DFT results

When FeCoPdCu (Pmmm) (+3% biaxial strain in the (001) plane) is calculated with PET-OMat-S (machine-learned potential), the E_strained − E_unstrained is 15.92 meV/atom and the mean biaxial stress (tension positive) is 6.216 GPa.

We ran GGA-PBEsol on HfRh3 (Pm-3m) (at 5 GPa) and found that its volume per atom is 14.4 Å³/atom. Experimentally, HfRh3 (Pm-3m) at ambient pressure has a volume of 14.96 Å³/atom (diffraction).

We ran DFT-LDA on a two-dimensional crystal of MoSSe (+0.8% uniaxial strain in its plane, at right angles to a shortest lattice vector) and found that its theoretical band gap Eg is 1.72 eV.

We ran r2SCAN meta-GGA on tetragonal YInF6 (yttrium indium fluoride) (P4/mmm) (-0.75% biaxial strain in the (110) plane) (remark: doubtful) and found that its hole effective mass (harmonic mean over directions) is 3.536 m₀.

When rhombohedral OsAgS3 (osmium silver sulfide) (R3c) (-1% biaxial strain in the (0001) plane) is calculated with GGA-PBE, the volume per atom is 18.1 Å³/atom.

When triclinic ordered MgS0.25Se0.25Te0.5 (P1) is calculated with PET-OMAD-S (machine-learned potential), the ΔEf is -1.05 eV atom⁻¹.

We ran PBEsol+D3 on In5AlN6 (P3m1) (-1.5% biaxial strain in the (0001) plane) and found that its E_strained − E_unstrained is 4.948 meV/atom and its mean biaxial stress (tension positive) is -3.829 GPa.

When hexagonal TiSiC2 (P63mc) is calculated with GGA-PBE (remark: doubtful), the static dielectric constant κ is 23.9.

We ran GFN1-xTB (tight binding) on tetragonal B3InP4 (P-4m2) (remark: without LO-TO splitting) and found that its highest optical phonon frequency at Γ is 707 cm⁻¹.

When rhombohedral Co3SeGe2S (R3m) (on the lattice of Co3SeSn2S) is calculated with DFT-LDA, the magnetic moment is 0.00 Bohr magnetons per atom.

When orthorhombic ordered Ba0.5Sr0.5ZrO3 (Amm2) is calculated with GGA-PBEsol, the volume per atom is 14.4 Å³/atom.

We ran GGA-PBEsol on HfVO4 (Pc) (spins ferromagnetic) and found that its theoretical band gap Eg is 0.00 eV.

When rhombohedral Ta2CS (R-3m) is calculated with GGA-PBEsol, the near-Fermi-level density of states (DOS, window half-width ≈ 0.2 eV) is 0.328 states/eV per atom, the Fermi velocity averaged over the Fermi surface is 5.649 10⁵ m/s, the Hill-averaged shear modulus GH is 104.0 GPa, the Young's modulus (Voigt–Reuss–Hill average) is 270.7 GPa, the elastic constant C11 is 376.8 GPa and the elastic constant C12 is 108.3 GPa.

When orthorhombic PtSr2O2S2 (Imm2) (at 3 GPa) is calculated with GGA-PBE, the volume per atom is 18.6 Å³/atom.

We ran AM05 on YScTa2O8 (P2) (+1.6% biaxial strain in the (001) plane) (remark: doubtful) and found that its electron effective mass m* is 2.03 m₀.

When rhombohedral Mg3TeO6 (R-3) is calculated with GGA-PBEsol, the electron effective mass m* is 0.41 m₀.

We ran WC on cubic PbSiO3 (Pm-3m) (+1.6% biaxial strain in the (111) plane, other dimensions held) and found that its hole effective mass (harmonic mean over directions) is 0.505 m₀.

We ran r2SCAN meta-GGA on Ag2GeO3 (Pmmn) and found that its softest optical mode frequency at q = 0 (negative if unstable) is 40.17 cm⁻¹.

When cubic Na3PSe4 (I-43m) is calculated with GGA-PBEsol, the incompressibility is 24 GPa.

We ran PET-OMat-S (machine-learned potential) on orthorhombic Pd5CuP2As2 (Fmm2) (-2.4% biaxial strain in the (010) plane) and found that its volume per atom is 17.9 Å³/atom.

We ran AM05 on tetragonal TiBaO3 (on the lattice of PbTiO3) (remark: doubtful: it relaxed to a cell whose proportions differ from the given one's by over 8%) and found that its hole effective mass (harmonic mean over directions) is 1.389 m₀.

When tetragonal ordered Sc0.5In0.5N (P4/mmm) is calculated with GGA-PBEsol (remark: without LO-TO splitting), the highest optical phonon frequency at Γ is 508 cm⁻¹.

We ran PBE+D3 on monoclinic GeSiN2O (Cm) (-1% uniaxial strain along [100]) and found that its theoretical minimum direct band gap is 3.413 eV.

When LiInO2 (P63/mmc) is calculated with GGA-PBEsol, the softest optical mode frequency at q = 0 (negative if unstable) is -125.6 cm⁻¹.

When orthorhombic intermetallic AuCuSnBi (Pmm2) is calculated with GGA-PBE, the volume per atom is 23.1 Å³/atom.

We ran CHGNet 0.3.0 (machine-learned potential) on HfWTi2O8 (P-4m2) (remark: without LO-TO splitting) and found that its highest optical phonon frequency at Γ is 527 cm⁻¹.

When SnGe2Se3 (Immm) is calculated with WC, the ΔEf is -0.34 eV atom⁻¹.

When rhombohedral ordered In0.5Ga0.5SbN2 (R3m) is calculated with PET-OMAD-S (machine-learned potential), the ΔEf is 0.40 eV atom⁻¹.

We ran DFT-LDA on rhombohedral Li4PCl (R-3m) (-1% biaxial strain in the (0001) plane) and found that its volume per atom is 16.9 Å³/atom.

We ran GGA-PBEsol on trigonal ordered Cd0.5Zn0.5O (P3m1) (+1% biaxial strain in the (0001) plane) and found that its theoretical band gap Eg is 0.00 eV.

We ran r2SCAN meta-GGA on tetragonal intermetallic CoNiCu2 (P4mm) (-3.6% biaxial strain in the (001) plane) and found that its magnetic moment is 0.56 Bohr magnetons per atom.

We ran GGA-PBE on AlScTa2O8 (P2) and found that its electron effective mass m* is 1.84 m₀.